Task: estimate the DFT (PBE) result for a 2D sheet of InTeI (+0.75% uniaxial strain along the shortest lattice vector).
Answer: ionization energy 6.2 eV

Task: estimate the DFT (PBEsol) result for CaSrSn2O6 (Amm2).
Answer: lowest optical phonon at the zone centre (negative if imaginary) -88.91 cm⁻¹

Task: estimate the DFT (PBEsol) result for Rb2LiRhBr6 (P-3m1).
Answer: volume 29 Å³/atom

Task: estimate the rev-vdW-DF2 result for WMoS2Te2 (P3m1) ([1-100] axis strained uniaxially by -0.8%).
Answer: volume 21 Å³/atom

Q: What does MACE-MPA-0 (machine-learned potential) give for hcp hafnium (P6_3/mmc) (remark: without LO-TO splitting)?
A: The top optical phonon is 69 cm-1.

Q: What does PBEsol+D3(BJ) give for a 2D sheet of BiSbS3 (biaxial strain ε_∥ = +3%)?
A: The hole mass (harmonic mean over directions) is 0.865 m_e, the energy relative to the unstrained cell is 13.54 meV/atom and the mean in-plane stress, positive in tension is 2.723 N/m.

Q: What does DFT (PBEsol) give for Cu3Au-type Pt3In?
A: The density of states within about 0.2 eV of the Fermi level is 0.775 states/eV per atom and the mean Fermi velocity is 3.858 10⁵ m/s.

As measured, unstrained NiFe (alloy, Fm-3m) has a saturation moment per atom of 1.64 μB (magnetic induction).
Q: What does DFT (PBEsol) give for L10 NiFe (P4/mmm) ((001)-plane biaxial strain: -4.5%)?
A: The net moment is 1.5 μB/atom.

Task: estimate the MACE-MPA-0 (machine-learned potential) result for ZnSe (R3m) (+1.5% biaxial strain in the (0001) plane).
Answer: energy relative to the unstrained cell 3.910 meV/atom and mean in-plane stress, positive in tension 1.717 GPa

Measurements on KCrF3 (monoclinic perovskite (I112/m), C2/m) find a = 5.807, b = 5.814, c = 8.587 Å (10 K, I112/m setting, neutron powder diffraction, on the paper's own axes).
Task: estimate the DFT (PBE) result for KCrF3 (C2/m) (-0.8% biaxial strain in the (001) plane).
Answer: lattice constant a 7.952 Å, lattice constant b 8.681 Å, lattice constant c 5.897 Å, density 3.261 g/cm³, mean distance to the nearest neighbour 2.154 Å and shortest distance from F to its first shell of neighbours 1.987 Å

Q: What does DFT (PBE) give for Cu2AlGaS4 (I-4) ((001)-plane biaxial strain: -3%)?
A: The hole mass (harmonic mean over directions) is 0.504 m_e, the energy relative to the unstrained cell is 10.59 meV/atom and the mean in-plane stress, positive in tension is -3.067 GPa.

Q: What does WC give for cesium magnesium trichloride (CsMgCl3) (R-3m) (remark: doubtful: it includes the strain energy of another functional's geometry)?
A: The energy of formation is -2.0 eV/atom.

Task: estimate the DFT (PBEsol) result for HfMo2N3 (C2/m) (C2/m configuration, 50% heteroatomic pairs).
Answer: calculated band gap 0.0 eV

In the lab, MgO (Fm-3m) at ambient pressure shows a band gap of 7.77 eV.
Q: What does TPSS give for magnesia (MgO) (under 4.5 GPa)?
A: The calculated band gap is 5.4 eV.

Task: estimate the TPSS result for Hg2SSe (P3m1) (remark: doubtful: it includes the strain energy of another functional's geometry).
Answer: energy of formation -0.1 eV/atom

Q: What does DFT (LDA) give for Ti2Si (R-3m)?
A: The density of states within about 0.2 eV of the Fermi level is 0.547 states/eV per atom and the mean Fermi velocity is 2.115 10⁵ m/s.

Task: estimate the PET-MAD-S 1.6 (machine-learned potential) result for Sn3As4 (P63/m).
Answer: shear modulus (Hill average) 13.42 GPa, Young's modulus (Hill average) 35.76 GPa, elastic constant C11 51.77 GPa, elastic constant C12 28.72 GPa, elastic constant C13 24.28 GPa and elastic constant C33 61.83 GPa

Task: estimate the MACE-MPA-0 (machine-learned potential) result for Ge2ZrTiO6 (Pmm2) (under 3 GPa).
Answer: volume 13 Å³/atom

Task: estimate the GFN1-xTB (tight binding) result for Ga4SbAs2P (P-42m).
Answer: volume 25 Å³/atom

Task: estimate the RPBE result for Ga5Al2N7 (R-3m).
Answer: hole mass (harmonic mean over directions) 0.721 m_e

Task: estimate the Tersoff (force field) result for Ge2Si (I-4m2) ((001)-plane biaxial strain: +1%).
Answer: energy relative to the unstrained cell 2.043 meV/atom and mean in-plane stress, positive in tension 1.492 GPa

Task: estimate the GFN1-xTB (tight binding) result for TiMoS4 (P-6m2) (+3% (0001) biaxial strain, out-of-plane dimension fixed) (remark: doubtful: it relaxed to a cell whose proportions differ from the given one's by over 8%).
Answer: energy relative to the unstrained cell 18.01 meV/atom and mean in-plane stress, positive in tension 4.917 GPa

Task: estimate the DFT (PBEsol) result for AgAuB2C2 (P-3m1).
Answer: density of states within about 0.2 eV of the Fermi level 0.245 states/eV per atom

Q: What does PBE+D3(BJ) give for Ca2H2ClBr (P4mm) (-2% biaxial strain in the (001) plane)?
A: The energy relative to the unstrained cell is 3.084 meV/atom and the mean in-plane stress, positive in tension is -1.406 GPa.